Computed values

Calculations on K2MgCl2I2 in I4/mmm (at 2 GPa) with DFT-HSE06 yield a lattice constant a of 4.928 Å, a lattice constant c of 17.21 Å, a density of 3.396 g/cm³, a mean distance to the nearest neighbour of 2.834 Å, a shortest distance from I to its first shell of neighbours of 2.888 Å and a longest distance from I to its first shell of neighbours of 2.888 Å.

Calculations on In4NPSb2 in R3m (-1.5% biaxial strain in the (0001) plane) with DFT-r2SCAN yield a lattice constant a of 4.172 Å, a lattice constant c of 42.87 Å, a density of 5.765 g/cm³, a mean distance to the nearest neighbour of 2.500 Å, a shortest distance from N to its first shell of neighbours of 2.163 Å and a longest distance from N to its first shell of neighbours of 2.163 Å.

With DFT-r2SCAN, we obtain for PdNi4Cu4In3 in #156 (at 9 GPa) a lattice constant a of 4.155 Å, a lattice constant c of 10.32 Å, a density of 10.12 g/cm³, a mean distance to the nearest neighbour of 2.494 Å, a shortest distance from In to its first shell of neighbours of 2.444 Å and a longest distance from In to its first shell of neighbours of 3.046 Å.

Calculations on In5GaP4Sb2 in #25 (+1.6% biaxial strain in the (010) plane) with DFT-r2SCAN yield a lattice constant a of 4.230 Å, a lattice constant b of 4.343 Å, a lattice constant c of 18.43 Å, a density of 4.959 g/cm³, a mean distance to the nearest neighbour of 2.610 Å and a shortest distance from P to its first shell of neighbours of 2.464 Å.

With DFT-PBEsol, we obtain for MnPt2Al4 in #166 a lattice constant a of 4.212 Å, a lattice constant c of 20.27 Å, a density of 8.846 g/cm³ and a mean distance to the nearest neighbour of 2.533 Å.

With DFT-PBEsol, we obtain for cubic LaCuO3 a lattice constant a of 3.821 Å, a density of 7.457 g/cm³ and a mean distance to the nearest neighbour of 2.069 Å.

Calculations on BaZrN2 in #166 (+0.8% biaxial strain in the (10-10) plane) with DFT-r2SCAN yield a lattice constant a of 3.412 Å, a lattice constant c of 19.06 Å, a density of 6.610 g/cm³, a mean distance to the nearest neighbour of 2.418 Å, a shortest distance from N to its first shell of neighbours of 2.287 Å and a longest distance from N to its first shell of neighbours of 2.305 Å.

With DFT-HSE06, we obtain for ordered Hg0.2Zn0.8Se0.2Te0.8 in #8 (at 4.5 GPa) a lattice constant a of 22.02 Å, a lattice constant b of 4.221 Å, a lattice constant c of 5.952 Å, a density of 6.551 g/cm³, a mean distance to the nearest neighbour of 2.537 Å and a shortest distance from Se to its first shell of neighbours of 2.428 Å.

Calculations on MgSn5O6 in #99 with r²SCAN+D3(BJ) yield a lattice constant a of 3.820 Å, a lattice constant c of 14.22 Å, a density of 5.712 g/cm³, a mean distance to the nearest neighbour of 2.154 Å, a shortest distance from Mg to its first shell of neighbours of 1.962 Å and a longest distance from Mg to its first shell of neighbours of 1.962 Å.

With DFT-r2SCAN, we obtain for Ta5Ru in #65 a lattice constant a of 4.655 Å, a lattice constant b of 13.75 Å, a lattice constant c of 3.225 Å, a density of 16.18 g/cm³ and a mean distance to the nearest neighbour of 2.778 Å.

With DFT-r2SCAN, we obtain for Ag3TeSe4 in #65 (+1% uniaxial strain along [001]) a lattice constant a of 7.893 Å, a lattice constant b of 8.009 Å, a lattice constant c of 5.595 Å, a density of 7.203 g/cm³, a mean distance to the nearest neighbour of 2.791 Å and a shortest distance from Te to its first shell of neighbours of 2.798 Å.

Calculations on VMoNi14 in #44 with DFT-r2SCAN yield a lattice constant a of 4.978 Å, a lattice constant b of 8.064 Å, a lattice constant c of 8.621 Å, a density of 9.294 g/cm³ and a mean distance to the nearest neighbour of 2.460 Å.

With DFT-r2SCAN, we obtain for ordered Pd5Se0.5S3.5 in #1 a lattice constant a of 4.475 Å, a lattice constant b of 6.493 Å, a lattice constant c of 10.83 Å, a density of 7.388 g/cm³, a mean distance to the nearest neighbour of 2.348 Å and a shortest distance from Pd to its first shell of neighbours of 2.323 Å.

Calculations on C2H9N4Te4P in Cc with r²SCAN+D3(BJ) yield a lattice constant a of 8.070 Å, a lattice constant b of 7.953 Å, a lattice constant c of 20.66 Å, a density of 3.160 g/cm³, a mean distance to the nearest neighbour of 1.352 Å and a β of the conventional cell of 91.93 °.

Calculations on CuHg2GaTe4 in #121 with DFT-r2SCAN yield a lattice constant a of 6.257 Å, a lattice constant c of 12.76 Å, a density of 6.946 g/cm³ and a mean distance to the nearest neighbour of 2.664 Å.

Calculations on Al6BAs7 in #160 with DFT-r2SCAN yield a lattice constant a of 3.936 Å, a lattice constant c of 67.78 Å, a density of 3.820 g/cm³ and a mean distance to the nearest neighbour of 2.374 Å.

With DFT-HSE06, we obtain for HfTi2Pt4Sb4 in Ama2 a lattice constant a of 8.802 Å, a lattice constant b of 8.800 Å, a lattice constant c of 12.23 Å, a density of 10.80 g/cm³ and a mean distance to the nearest neighbour of 2.622 Å.

Calculations on Zr2CrWTa4C8 in #2 with DFT-r2SCAN yield a lattice constant a of 5.495 Å, a lattice constant b of 6.336 Å, a lattice constant c of 6.336 Å, a density of 11.40 g/cm³, a mean distance to the nearest neighbour of 2.192 Å and a shortest distance from Ta to its first shell of neighbours of 2.156 Å.

With DFT-r2SCAN, we obtain for Ti2Rh2ZnCu in C2/m a lattice constant a of 8.447 Å, a lattice constant b of 4.184 Å, a lattice constant c of 4.955 Å, a density of 8.165 g/cm³, a mean distance to the nearest neighbour of 2.555 Å and a β of the conventional cell of 90.82 °.

With DFT-r2SCAN, we obtain for LaAuGa6 in #123 (+1.5% biaxial strain in the (001) plane) a lattice constant a of 4.584 Å, a lattice constant c of 7.622 Å, a density of 7.821 g/cm³, a mean distance to the nearest neighbour of 2.666 Å, a shortest distance from La to its first shell of neighbours of 3.365 Å and a longest distance from La to its first shell of neighbours of 3.462 Å.

In experiments on Bi2Te2S (R-3m), a = 4.238, c = 29.589 Å (tetradymite) and the density is 7.4 g/cm³ (tetradymite, specific gravity of mineral). Calculations on tetradymite (Bi2Te2S) in #166 with HSE06+D3 yield a lattice constant a of 4.236 Å, a lattice constant c of 30.24 Å, a density of 7.477 g/cm³ and a mean distance to the nearest neighbour of 3.003 Å.

When Ga2O3 (C2/m) is measured, a = 4.982, c = 13.433 Å (298 K, on the paper's own axes) and the density is 5.96 g/cm³ (β). Calculations on monoclinic Ga2O3 with DFT-r2SCAN yield a lattice constant a of 12.28 Å, a lattice constant b of 3.048 Å, a lattice constant c of 5.828 Å, a density of 5.876 g/cm³, a mean distance to the nearest neighbour of 1.868 Å and a β of the conventional cell of 103.8 °.

When PdZnC4N4 (P42/mcm) at ambient pressure is measured, a = 5.372, c = 13.427 Å (single crystal, 291 K, single-crystal X-ray diffraction). With DFT-r2SCAN, we obtain for PdZnC4N4 in #132 (at 3 GPa) a lattice constant a of 4.818 Å, a lattice constant c of 14.64 Å, a density of 2.696 g/cm³, a mean distance to the nearest neighbour of 1.313 Å and a mean distance from the Pd site to its 4 nearest neighbours of 1.954 Å.

Experimentally, BaNpO3 (Pm-3m) has a = 4.384 Å. With DFT-PBEsol, we obtain for BaNpO3 in Pm-3m a lattice constant a of 4.366 Å, a density of 8.427 g/cm³ and a mean distance to the nearest neighbour of 2.364 Å.